Simulation summary

According to PET-OMat-S (machine-learned potential), a neutral barium monovacancy (V(Ba)) (14-fold site) in Ag5Ba6Ga (C2/m) (24-atom cell, from the pure elements) (remark: doubtful: the cell, or its vacuum, may be too small for this result) has a formation energy of 0.84 eV. According to GGA-PBEsol, a neutral H vacancy (site 1 of 3) in CsB3H8 (Cmcm) (72-atom cell) has a net spin moment of the cell of 1 μB and a largest spin moment on one atom of 0.060 μB. At the SevenNet-l3i5 (machine-learned potential) level, Ag8TiZr (C2/m) shows a bulk modulus of 98 GPa. At the HSE level, the (001) surface of CrAg8 (I4/mmm) (4.1 Å film) (remark: doubtful) shows a density of states within about 0.2 eV of the Fermi level of 0.364 states/eV per atom and a spin polarisation near the Fermi level of -10.22 %. According to GGA-PBEsol, Ag4Ca5Zn(101) (P4/mmm) (14.3 Å film) has a surface energy of 0.89 J/m². According to r²SCAN, a neutral cobalt monovacancy (V(Co)) in AsCoO4 (Pnc2) (48-atom cell, from the pure elements) has a formation energy of 5.96 eV. At the GGA-PBEsol level, zircon-type scandium orthovanadate (I4_1/amd) shows a calculated smallest direct gap of 2.613 eV. As measured, it has an optical gap of 3.49 eV (77 K, lowest band of the luminescence excitation spectrum). According to GGA-PBEsol, calcium molybdenum oxide(110) (I4_1/amd) (10.4 Å film) has a surface energy of 0.50 J/m². At the r²SCAN level, a silver-on-palladium substitution (Ag(Pd)) (10-fold site) in GePd2Si (P4mm) (1 in 16) shows a substitution energy of 1.93 eV. According to AM05, La4Pd3PtSi4 (C2) has a density of states within about 0.4 eV of the Fermi level of 0.666 states/eV per atom. According to PET-OMat-S (machine-learned potential), a lithium-on-gallium substitution (Li(Ga)) in GaSc2Zn (P4/mmm) (1 in 8) has a substitution energy of 1.30 eV. At the r²SCAN+D3(BJ) level, a phosphorus-on-selenium substitution (P(Se)) (site 2 of 3) in Cd7Se6Te (I-4m2) (1 in 12) (remark: doubtful) shows a net spin moment of the cell of 0.408 μB and a largest spin moment on one atom of 0.162 μB. According to SevenNet-0+D3(BJ) (machine-learned potential), CaAgF4 (I41/a) has a shear modulus (Hill average) of 16.00 GPa, a Young's modulus (Hill average) of 43.78 GPa, an elastic constant C11 of 110.2 GPa, an elastic constant C12 of 84.18 GPa, an elastic constant C13 of 36.37 GPa and an elastic constant C33 of 47.47 GPa. At the GGA-PBEsol level, AgPtScZn(110) (F-43m) (4.5 Å film) shows a work function of 3.91 eV. According to GGA-PBEsol, HfN4Sc5(100) (C2/m) (6.7 Å film) has a density of states within about 0.2 eV of the Fermi level of 0.649 states/eV per atom. According to DFT-LDA, a neutral Se-on-S antisite (next to 2 Hf and 1 Ti) in a sheet of Hf2TiS4Se2 (27-atom cell) has an ionization potential of 5.92 eV. At the GGA-PBEsol level, an indium-on-gallium substitution (In(Ga)) (5-fold site) in AlCa2Ga3Zn4 (C222) (1 in 9) shows a substitution energy of 0.45 eV. At the r²SCAN+D3(BJ) level, a sheet of Mo2SSe2Te (Cm) (1 layer) shows a calculated band gap of 1.46 eV. At the PET-OMat-S (machine-learned potential) level, Al3GaInP5(11-20) (R3m) (3.9 Å film) shows a surface energy of 0.60 J/m². According to HSE, SiTaZr (I4/mmm) has a density of states within about 0.2 eV of the Fermi level of 0.370 states/eV per atom. At the DFT-LDA level, CuHg2AlTe4 (Pmn21) (remark: doubtful: it includes the strain energy of another functional's geometry) shows a formation energy of -0.20 eV per atom. At the r²SCAN level, a neutral S vacancy (site 2 of 10) in V3S5 (P1) (32-atom cell) (remark: doubtful) shows a mean outward shift of the defect site's first shell of neighbours of 0.186 Å and a largest shift of a host atom of 0.298 Å. At the r²SCAN level, AgSbTe (C2/m) shows a calculated band gap of 0.00 eV. According to r²SCAN, CoGaSc2 (Fm-3m) (remark: not the ground state) has a spin polarisation near the Fermi level of 4.23 % and a largest spin moment on one atom of 1.705 μB.